Simulation summary

trigonal TiSn4Se10 in P-3m1; HISS; calculated largest gap near EF: 1.115 eV; calculated energy gap between occupied and unoccupied states: 1.115 eV
triclinic Y6Sc4Al2PN11 in P1; DFT (PBEsol); calculated largest gap near EF: 0.308 eV; calculated energy gap between occupied and unoccupied states: 0.308 eV
InAl2BP4 in Pm, neutral P vacancy (site 4 of 4), 32-atom cell; DFT (r2SCAN); calculated largest gap near EF: 0.583 eV; calculated energy gap between occupied and unoccupied states: 0.000 eV
tetragonal BeZn3Te4 in I-42m; hybrid DFT (HSE06); calculated largest gap near EF: 2.739 eV; calculated energy gap between occupied and unoccupied states: 2.739 eV
tetragonal SrHfO3 in I4/mcm, Te substituting for Hf, 25% Te; DD-r²SCANH (remark: doubtful: the cell's symmetry or starting geometry may have kept it from a lower structure); calculated largest gap near EF: 4.194 eV; calculated energy gap between occupied and unoccupied states: 4.194 eV [observed: undoped SrHfO3 (cubic perovskite, Pm-3m): band gap 6.1 eV]
MnPdO4, F substituting for O (next to 2 Mn and 1 Pd) in a sheet, 1 in 24; hybrid DFT (HSE06) (remark: not the ground state); calculated largest gap near EF: 2.351 eV; calculated energy gap between occupied and unoccupied states: 2.351 eV; total spin magnetic moment of the cell: 17 μ_B; max. atomic spin moment ms: 2.824 μ_B
tetragonal BeHgGeSe4 in I-4, Si_Ge, 1 of 5 replaced; ωB97X; calculated largest gap near EF: 5.986 eV; calculated energy gap between occupied and unoccupied states: 5.986 eV
orthorhombic Ca2GeP2 in Cmc21; HLE17; calculated largest gap near EF: 0.627 eV; calculated energy gap between occupied and unoccupied states: 0.627 eV
triclinic Cu2ZnSnSSe3 in P1, Cl_S, 1 of 4 replaced; hybrid DFT (HSE06) (remark: doubtful); calculated largest gap near EF: 0.362 eV [observed: Cu2ZnSn(S0.25Se0.75)4 (alloy, kesterite, I-4): optical gap 1.1 eV (film, solar cell absorber, S/(S+Se) ratio by EDS, external quantum efficiency)]
hexagonal barium aluminum oxide in P6322; DD-RSH-CAM; calculated largest gap near EF: 7.805 eV; calculated energy gap between occupied and unoccupied states: 7.805 eV [observed: BaAl2O4 (P63): optical gap 6.5 eV (roughly, at 10 K, by ultraviolet excitation spectroscopy, on a powder)]
trigonal Pb5SnS5Se in P3m1; HLE17; calculated largest gap near EF: 1.124 eV; calculated energy gap between occupied and unoccupied states: 1.124 eV
rhombohedral MgSc2SnO6 in R3; r²SCANh; calculated largest gap near EF: 5.510 eV; calculated energy gap between occupied and unoccupied states: 5.510 eV
rhombohedral InAl4P4As in R3m, In_Al⁰ (site 2 of 4), calculated in a cell of 40 atoms; GW (G₀W₀@PBEsol); calculated largest gap near EF: 1.637 eV; calculated energy gap between occupied and unoccupied states: 1.637 eV
CdAl2SnO6 in R3, In substituting for Cd, 1 in 7; hybrid DFT (HSE06); calculated largest gap near EF: 3.621 eV; calculated energy gap between occupied and unoccupied states: 0.000 eV
MgGeP2 in I-42d; revPBE0; calculated largest gap near EF: 2.824 eV; calculated energy gap between occupied and unoccupied states: 2.824 eV [observed: MgGeP2 (sphalerite, F-43m): band gap 2.0 eV]
triclinic Cd6SeTe5 in P1, O_i⁰, calculated in a cell of 24 atoms; hybrid DFT (HSE06); calculated largest gap near EF: 1.520 eV; calculated energy gap between occupied and unoccupied states: 1.520 eV